Simulation summary

* TmZn (Pm-3m): r2SCANh elastic constant C33 110 GPa, elastic constant C44 59.9 GPa, elastic constant C66 59.9 GPa [experiment: C44 = 52.2 GPa (300 K)]
* orthorhombic ZnSb (Pbca): PBE+D3 elastic constant C33 97.0 GPa, elastic constant C44 18.5 GPa, elastic constant C66 33.3 GPa
* rock-salt LiBr (Fm-3m): AM05 elastic constant C33 44.0 GPa, elastic constant C44 18.9 GPa, elastic constant C66 18.9 GPa [experiment: C44 = 19.02 GPa (B1, single crystal, 298 K, adiabatic)]
* corundum-type vanadium sesquioxide (R-3c): r2SCAN+D3 elastic constant C33 369 GPa, elastic constant C44 101 GPa, elastic constant C66 92.5 GPa [experiment: C33 = 332 GPa (trigonal, single crystal, 293 K, ultrasonic), C44 = 80 GPa (trigonal, single crystal, 293 K, ultrasonic)]
* wurtzite copper hydride: revPBE+D3 elastic constant C33 186 GPa, elastic constant C44 38.6 GPa, elastic constant C66 36.7 GPa
* ReB4 (rhenium tetraboride) (P6_3/mmc): r2SCAN+D4 elastic constant C33 1074 GPa, elastic constant C44 195 GPa, elastic constant C66 242 GPa
* dolomite calcium magnesium carbonate (R-3): B3LYP elastic constant C33 113 GPa, elastic constant C44 39.6 GPa, elastic constant C66 66.9 GPa [experiment: C33 = 115 GPa (Brillouin scattering), C44 = 39.8 GPa (dolomite, 298 K)]
* Re2P (Pnma): revTPSS elastic constant C33 554 GPa, elastic constant C44 237 GPa, elastic constant C66 194 GPa
* chalcopyrite silver gallium selenide: AM05 elastic constant C33 68.8 GPa, elastic constant C44 25.4 GPa, elastic constant C66 29.5 GPa [experiment: C33 = 70.7 GPa (inelastic neutron scattering), C44 = 21.2 GPa (inelastic neutron scattering), C66 = 24.7 GPa (inelastic neutron scattering)]
* Li2B4O7 (I41cd): r2SCAN0 elastic constant C33 45.0 GPa, elastic constant C44 60.1 GPa, elastic constant C66 60.6 GPa [experiment: C33 = 56.8 GPa (tetragonal (4mm), single crystal), C44 = 57.3 GPa (tetragonal), C66 = 46.4 GPa (tetragonal)]
* zinc-blende ZnSe (F-43m): rVV10 elastic constant C33 77.8 GPa, elastic constant C44 35.4 GPa, elastic constant C66 35.4 GPa [experiment: C44 = 44.1 GPa (cubic ZnS structure)]
* Cr (Im-3m): vdW-DF-cx elastic constant C33 491 GPa, elastic constant C44 102 GPa, elastic constant C66 102 GPa [experiment: C44 = 100 GPa (bcc, single crystal, 300 K, adiabatic)]
* PbFeO(BO3) (Pnma): revPBE elastic constant C33 77.9 GPa, elastic constant C44 48.4 GPa, elastic constant C66 32.2 GPa
* FeOCl (iron oxychloride) (Pmmn): BEEF-vdW elastic constant C33 27.7 GPa, elastic constant C44 8.9 GPa, elastic constant C66 45.3 GPa
* cubic perovskite potassium niobate: BEEF-vdW elastic constant C33 362 GPa, elastic constant C44 94.1 GPa, elastic constant C66 94.1 GPa [experiment: C44 = 90 GPa (cubic, high-temperature cubic phase)]
* tetragonal barium tungstate: r²SCAN elastic constant C33 85.4 GPa, elastic constant C44 28.5 GPa, elastic constant C66 35.9 GPa
* α-lithium iridate (C2/m): BLYP elastic constant C33 174 GPa, elastic constant C44 31.9 GPa, elastic constant C66 58.1 GPa
* chalcopyrite copper indium diselenide: r²SCAN elastic constant C33 80.5 GPa, elastic constant C44 33.4 GPa, elastic constant C66 33.0 GPa
* O3-lithium cobalt oxide: r2SCANh elastic constant C33 252 GPa, elastic constant C44 70.5 GPa, elastic constant C66 156 GPa
* h-lutetium manganite (P6_3cm): GGA-PBEsol elastic constant C33 359 GPa, elastic constant C44 96.2 GPa, elastic constant C66 56.3 GPa
* body-centered tetragonal indium: vdW-DF3-opt2 elastic constant C33 44.2 GPa, elastic constant C44 4.7 GPa, elastic constant C66 5.0 GPa [experiment: C33 = 44.4 GPa (single crystal, 293 K), C44 = 6.53 GPa (bct, single crystal, 300 K), C66 = 12.07 GPa (tetragonal, single crystal, 300 K, adiabatic)]
* brucite magnesium hydroxide: HSEsol elastic constant C33 70.8 GPa, elastic constant C44 28.9 GPa, elastic constant C66 62.9 GPa [experiment: C33 = 46.3 GPa (brucite, trigonal, single crystal, 300 K, Brillouin scattering), C44 = 21.7 GPa (brucite, trigonal, single crystal, 300 K, Brillouin scattering)]
* Ag (Fm-3m): rVV10 elastic constant C33 112 GPa, elastic constant C44 40.4 GPa, elastic constant C66 40.4 GPa [experiment: C44 = 46.1 GPa (single crystal)]
* powellite (calcium molybdate): vdW-DF2 elastic constant C33 117 GPa, elastic constant C44 33.9 GPa, elastic constant C66 41.5 GPa [experiment: C33 = 126 GPa (single crystal, 293 K), C44 = 36.9 GPa (single crystal, 293 K), C66 = 45.1 GPa (single crystal)]